Simulation summary

- rhombohedral Ga4MgP4S [#160], on the lattice of CdGa4P4S: r2SCAN average nearest-neighbor distance 2.374 Å, Mg-site bond length averaged over the 4 nearest neighbours 2.473 Å
- orthorhombic ordered Ga0.4Al0.6P0.8As0.2 [#44]: r2SCAN+D4 lowest zone-center optical phonon frequency (negative if imaginary) 81.08 cm^-1, average high-frequency dielectric constant 8.258, long-wavelength refractive index n∞ averaged over polarisation directions 2.874
- AlB4N5 [I-4]: GFN1-xTB (tight binding) me* 1.96 mₑ
- D019 GaFe3, +1.6% uniaxial strain along [0001], other dimensions held: HSE06 (remark: doubtful; without LO-TO splitting) highest-frequency Γ mode without LO–TO splitting 283 cm^-1
- orthorhombic W2NbC2N [#38]: r2SCAN (remark: doubtful) electron-phonon interaction constant lambda 0.109, conduction-electron mean free path at 300 K 25.17 nm
- orthorhombic tridymite (SiO2) [#20], +0.8% uniaxial strain along [100]: non-SCC DFTB (tight binding) average volume per atom 14 Å3/atom; vs lab value: unstrained SiO2 (C2221): volume = 15.08 Å³/atom (diffraction)
- Cu [Fm-3m], +1.5% biaxial strain in the (110) plane: EAM (force field) average volume per atom 12 Å3/atom; vs lab value: unstrained Cu (Fm-3m): volume = 11.81 Å³/atom (diffraction)
- V4SiS8 [F-43m]: PBEsol formation enthalpy -1.0 eV atom⁻¹
- chalcopyrite GaCuS2: HSEsol calculated electronic band gap 2.2 eV; vs lab value: band gap = 2.5 eV (chalcopyrite)
- orthorhombic Cu2Nb [#71], on the lattice of NbPd2: SCAN DOS within ~0.2 eV of EF 0.642 states/eV per atom, mean Fermi velocity ⟨vF⟩ 3.690 10⁵ m/s
- monoclinic VCdMgO4 [#8]: HSE06 highest Γ-point phonon frequency of the simulation cell 753.8 cm^-1, largest atomic spin magnetic moment 0.844 μB
- HfTi2SiC4 [P3m1]: PBEsol lowest zone-center optical phonon frequency (negative if imaginary) 73.59 cm^-1
- monoclinic Pb2Si3C3 [#6]: PET-OMat-S (machine-learned potential) lowest zone-center optical phonon frequency (negative if imaginary) 12.57 cm^-1
- tetragonal VTa2C2Si [#107]: r2SCAN lattice parameter a 2.996 Å, c-axis length 17.39 Å, ρ_calc 9.891 g cm⁻³, average nearest-neighbor distance 2.199 Å
- rhombohedral Al3GaIn3P7 [#160]: PBEsol bulk modulus K 77 GPa
- CoNb [P4/mmm]: HSE06 average volume per atom 14 Å3/atom
- HfTiW4 [F-43m]: PBEsol formation enthalpy -0.1 eV atom⁻¹
- SrPd2In [P63/mmc], -1% uniaxial strain along [11-20]: HSEsol average volume per atom 23 Å3/atom
- tetragonal TlGaOs [#107]: r2SCAN DOS within ~0.2 eV of EF 0.204 states/eV per atom, mean Fermi velocity ⟨vF⟩ 4.931 10⁵ m/s
- monoclinic Al3Ti2 [#12]: HSE06 (remark: without LO-TO splitting) highest-frequency Γ mode without LO–TO splitting 345 cm^-1
- triclinic Se5S3 [#1], at 4 GPa: rVV10 (remark: without LO-TO splitting) highest-frequency Γ mode without LO–TO splitting 381 cm^-1
- orthorhombic AlCsH2 [#63]: TASK me* 0.29 mₑ
- tetragonal AlPt2CdBa [#119]: SevenNet-l3i5 (machine-learned potential) (remark: without LO-TO splitting) highest-frequency Γ mode without LO–TO splitting 207 cm^-1
- orthorhombic CuBiO4 [#65]: r2SCAN average volume per atom 12 Å3/atom
- trigonal AsSeCl [#156], at 3 GPa: rVV10 average volume per atom 23 Å3/atom
- trigonal ordered In0.5Ga0.5As0.75Sb0.25 [#156], at 1.5 GPa: r2SCAN lowest zone-center optical phonon frequency (negative if imaginary) 28.62 cm^-1
- Pt2SeS [Fmmm], -2.25% uniaxial strain along [100]: PET-OMAD-S (machine-learned potential) E(ε) − E(0) 3.428 meV/atom, uniaxial stress σ (positive in tension) -2.433 GPa
- rhombohedral GaTa2B [#160]: r2SCAN DOS within ~0.2 eV of EF 0.295 states/eV per atom, mean Fermi velocity ⟨vF⟩ 5.422 10⁵ m/s
- tetragonal Ni3Rh [#139]: HSE06 (remark: doubtful: the cell isn't fully relaxed) net spin moment 0.9 μB/atom
- monoclinic BiSbSe2Te [#11], at 1 GPa: PBEsol+D3(BJ) average volume per atom 27 Å3/atom
- trigonal TaWTiC3 [#156]: r2SCAN lattice parameter a 3.101 Å, c-axis length 7.587 Å, ρ_calc 11.79 g cm⁻³, average nearest-neighbor distance 2.185 Å
- half-Heusler PdTiGe, +1.5% biaxial strain in the (110) plane: PBEsol lowest zone-center optical phonon frequency (negative if imaginary) 199.2 cm^-1